Task: estimate the PET-OMat-S (machine-learned potential) result for PbMg3TeSSe2 (No. 8).
Answer: volume per atom 30 Å3/atom

Q: What does r2SCAN give for Sc4AsP2Te (No. 65)?
A: The softest optical mode frequency at q = 0 (negative if unstable) is 108.8 1/cm.

Task: estimate the PBEsol result for Ta2ZrAsP2 (No. 38).
Answer: bulk modulus B 177 GPa

Q: What does r2SCAN give for Ta3Mo2WB6 (C2)?
A: The cell parameter a is 7.022 angstrom, the length of lattice vector b is 8.552 angstrom, the lattice parameter c is 4.486 angstrom, the density ρ is 12.65 g/cm3, the average nearest-neighbour interatomic distance is 2.111 angstrom and the lattice angle β of the conventional cell is 106.7 deg.

Q: What does r2SCAN+SOC give for CaBi (P63/mmc) (+1.6% biaxial strain in the (0001) plane)?
A: The volume per atom is 36 Å3/atom.

Task: estimate the SevenNet-0 (machine-learned potential) result for Co2TiAl (P4/mmm).
Answer: softest optical mode frequency at q = 0 (negative if unstable) 102.4 1/cm

Task: estimate the PET-OMat-S (machine-learned potential) result for Ca4SbAs (P4/mmm).
Answer: C44 18.19 GPa, Poisson's ratio ν_H in the Hill approximation 0.239, longitudinal sound velocity v_l (polycrystalline) 4.587 km/s, polycrystalline transverse sound velocity 2.686 km/s and Debye temperature derived from elastic moduli 281.6 K

Task: estimate the PBEsol result for Mg2Si (Fm-3m) (+2% biaxial strain in the (110) plane).
Answer: volume per atom 22 Å3/atom
Experiment gives unstrained Mg2Si (Fm-3m) a volume of 21.34 Å³/atom (diffraction).

Q: What does HSE06 give for Ti2RhPtGa2 (No. 187) ((0001)-plane biaxial strain: +0.8%)?
A: The volume per atom is 15 Å3/atom.

Task: estimate the r2SCAN result for YScV2O8 (No. 82).
Answer: shear modulus (VRH average) 61.06 GPa, modulus of elasticity (Hill average) 162.9 GPa, Γ-point frequency of the computational cell's topmost phonon branch 840.5 1/cm, ΔH_mix relative to ScVO4 (I41/a) and YVO4 (I41/a) 12.09 meV/atom, Poisson's ratio ν_H in the Hill approximation 0.334 and longitudinal sound velocity v_l (polycrystalline) 7.373 km/s

Task: estimate the PBEsol result for TiSiC2 (P63mc).
Answer: directionally averaged hole effective mass (harmonic mean) 0.693 mₑ, shear modulus (VRH average) 76.40 GPa, modulus of elasticity (Hill average) 201.7 GPa, C11 344.6 GPa and C12 125.0 GPa

Task: estimate the optB88-vdW result for Ti2HfCN2 (No. 139).
Answer: computed energy gap 0.0 eV

Q: What does optB88-vdW give for Ti3S (No. 63) (remark: doubtful: it includes the strain energy of another functional's geometry)?
A: The E_f is -0.9 eV/atom.

Q: What does PBEsol give for Cu2CdSiS4 (No. 7) (lattice fixed to that of Cu2ZnSiS4)?
A: The softest optical mode frequency at q = 0 (negative if unstable) is 45.92 1/cm.

Q: What does PET-MAD-S 1.6 (machine-learned potential) give for Zn2Hg2SeTe3 (No. 156) (-2.4% (10-10) biaxial strain, out-of-plane dimension fixed)?
A: The softest optical mode frequency at q = 0 (negative if unstable) is 19.27 1/cm.

Task: estimate the rev-vdW-DF2 result for Sb2Se2Te (No. 166).
Answer: volume per atom 29 Å3/atom
When Sb2Se2Te (R3m) is measured, the volume is 28.79 Å³/atom (diffraction).